Computed values

Formula	Symmetry	Case	Functional	Remark	Result	experiment
HfNiO6Sr2	P4/mmm, #123	-2.25% biaxial strain in the (110) plane, other dimensions held	HSE	-	magnetization M 0.00 μB per atom	-
Ag2HfRb2Se4	C222, #21	on the lattice of Rb2Ag2HfS4	GGA-PBEsol	-	θ_D from the mean sound velocity 189.0 K	-
CoGe4Pt7	Pm, #6	+3% biaxial strain in the (001) plane	GGA-PBEsol	-	lattice parameter a 5.826 Å; b lattice parameter 4.120 Å; unit cell dimension c 7.511 Å; ρ 15.80 g/cm^3; mean nearest-neighbor separation 2.441 Å; min. Pt–1NN distance 2.400 Å	-
Pd3V2	I4/mmm, #139	+3% uniaxial strain along [110]	OFR2	-	theoretical VBM–CBM gap 0.00 eV	-
MoAlO2	R-3m	at 16 GPa	PBEsol+DMFT	-	theoretical VBM–CBM gap 0.00 eV	-
Pt8Al	I4/mmm	-3% uniaxial strain along [001]	vdW-DF-C09	-	mean atomic volume 14.9 Å3/atom	-
Ti2BiAs	R-3m	-	r²SCAN	-	mean atomic volume 20.2 Å3/atom	-
AlBaInO4	I4mm, #107	-	SevenNet-l3i5 (machine-learned potential)	without LO-TO splitting	top zone-centre optical mode 761 cm-1	-
ordered Ag4Al1.5Ga1.5	Pm, #6	Pm order with 67% unlike pairs	rMS-RPBEl	doubtful: it includes the strain energy of another functional's geometry	E_form -0.06 eV atom⁻¹	-
MoCo3B2	P6/mmm	on the lattice of NbCo3B2	vdW-DF2	-	maximum site-projected spin moment 0.000 Bohr magnetons	-
O2PdRb2	Immm, #71	-	DFT-LDA	-	effective mass of electrons 1.85 m_e	-
SrCaNi8Sn4	I422	+2.4% biaxial strain in the (110) plane	r²SCAN	-	mean atomic volume 16.9 Å3/atom	-
Sr6In2O	Fm-3m	+0.5% uniaxial strain along [111]	DFT-LDA	-	DOS within ~0.2 eV of E_F 1.238 states/eV per atom	-
TlGaTe2	I4/mcm	-	GGA-PBEsol	-	mean atomic volume 29.5 Å3/atom	volume 30.48 Å³/atom (diffraction)
NiZn2Al	P63/mmc	-	optB86b-vdW	-	mean atomic volume 13.8 Å3/atom	-
ordered Sn0.25Si0.75O2	Immm, #71	-2.25% uniaxial strain along [100], other dimensions held	r²SCAN	-	mean nearest-neighbor separation 1.778 Å; min. Si–1NN distance 1.737 Å; longest Si–neighbour distance in the first coordination sphere 1.968 Å	-